orthorhombic Cr7C3 was studied in rVV10, where its ΔHf equals -0.04 eV per atom. In the lab, it shows a formation enthalpy of -149.2 kJ/mol, or -0.1546 eV/atom (298 K, adiabatic oxygen combustion calorimetry).
GdPd3 in Pm-3m was studied in vdW-DF3-opt2, where its ΔHf equals -0.87 eV per atom. In the lab, GdPd3 (Pm-3m) shows a formation enthalpy of -319 kJ/mol (powder, direct synthesis calorimetry).
Sm4GaSbS9 in Aea2 was studied in PBEsol, where its ΔHf equals -1.60 eV per atom.
Within HSE06, Na2ZnSn2S6 in Fdd2 is found to have a ΔHf of -0.81 eV per atom.
cubic Laves phase GdRh2 was studied in PBEsol, where its ΔHf equals -0.71 eV per atom. As measured, it has a formation enthalpy of -196.2 kJ/mol (powder, direct synthesis calorimetry).
ZrIrSn in P-62c was studied in BEEF-vdW, with its ensemble's spread, where its ΔHf equals -0.71 eV per atom.
corundum-type Rh2O3 was studied in PET-MAD (a learned potential that was trained on r2SCAN), at its own relaxed structure and not DFT's, where its ΔHf equals -0.89 eV per atom. Experimentally, Rh2O3 (phase not stated) has a formation enthalpy of -383 kJ/mol (298 K).
Within r2SCAN, Ga2SnGeS6 in Fdd2 is found to have a ΔHf of -0.59 eV per atom.
Within HSE06, YAu2 in I4/mmm is found to have a ΔHf of -0.88 eV per atom. In experiments on it, the formation enthalpy is -253.8 kJ/mol (high-temperature direct synthesis calorimetry).
NbAu2 in P6/mmm was studied in vdW-DF-cx, where its ΔHf equals -0.19 eV per atom.
USi3 in Pm-3m was studied in r2SCAN+rVV10, where its ΔHf equals -0.32 eV per atom. In experiments on it, the formation enthalpy is -31.6 kcal/mol (298 K).
MAX-phase Ti2GaN was studied in SCAN, where its ΔHf equals -1.35 eV per atom.
Cs2ZnSn3Se8 in P2_12_12_1 was studied in LAK, where its ΔHf equals -0.78 eV per atom.
Pb2MnO4 in P-42_1c was studied in PBE, where its ΔHf equals -1.38 eV per atom.
rock-salt NaBr in Fm-3m was studied in LDA, where its ΔHf equals -1.58 eV per atom. In the lab, NaBr (Fm-3m) shows a formation enthalpy of -361 kJ/mol (cubic, 298 K).
PdH in Fm-3m was studied in r2SCAN+D4, where its ΔHf equals -0.14 eV per atom.
Re2C in P6_3/mmc was studied in revPBE, where its ΔHf equals -0.03 eV per atom.
CrB-type NiB was studied in PET-OMat (a learned potential that was trained on PBE), at its own relaxed structure and not DFT's, where its ΔHf equals -0.22 eV per atom. Experiment gives NiB (Cmcm) a formation enthalpy of -46.4 kJ/mol (orthorhombic, 298 K).
spinel MnV2O4 was studied in LDA, where its ΔHf equals -2.24 eV per atom.
α-Na2B4O7 was studied in rVV10, where its ΔHf equals -2.46 eV per atom. Measurements on Na2B4O7 (P-1) find a formation enthalpy of -2.594 eV/atom (298 K, crystalline).
P-phase NaNbO3 in Pbcm was studied in LAK, where its ΔHf equals -2.80 eV per atom. Measurements on it find a formation enthalpy of -1287 kJ/mol (orthorhombic, 298 K).
Cr2N in P-31m was studied in PET-OMATPES (a learned potential that was trained on r2SCAN), at its own relaxed structure and not DFT's, where its ΔHf equals -0.43 eV per atom. As measured, it has a formation enthalpy of -0.441 eV/atom (298 K).
Heusler Ni2HfAl was studied in BEEF-vdW, with its ensemble's spread, where its ΔHf equals -0.63 eV per atom. When it is measured, the formation enthalpy is -0.6032 eV/atom (high-temperature direct synthesis calorimetry).
monteponite (CdO) was studied in MS2, where its ΔHf equals -1.06 eV per atom. In experiments on it, the formation enthalpy is -62.35 kcal/mol, or -1.352 eV/atom (298 K).
BaGa2Si2O8 in C2/c was studied in revPBE+D3, where its ΔHf equals -2.49 eV per atom.
weissbergite (TlSbS2) in P-1 was studied in r2SCAN, where its ΔHf equals -0.42 eV per atom.
ZnMn2O4 in I41/amd was studied in revPBE+D3, where its ΔHf equals -1.55 eV per atom. Experiment gives it a formation enthalpy of -1337 kJ/mol (hetaerolite, 298.15 K).
Within revPBE+D3, PrScO3 in Pnma is found to have a ΔHf of -3.46 eV per atom.
Cs3Sb2Br9 in P-3m1 was studied in HSE06, where its ΔHf equals -1.29 eV per atom.
β-Na2S2 in P63/mmc was studied in vdW-DF2, where its ΔHf equals -1.03 eV per atom. Measurements on it find a formation enthalpy of -398 kJ/mol (powder, 298.15 K, experimental value quoted from the National Bureau of Standards tables).
cubic perovskite EuTiO3 was studied in PBE0, where its ΔHf equals -3.27 eV per atom.
zinc blende CuCl in F-43m was studied in rVV10, where its ΔHf equals -0.53 eV per atom. In the lab, it shows a formation enthalpy of -137.2 kJ/mol.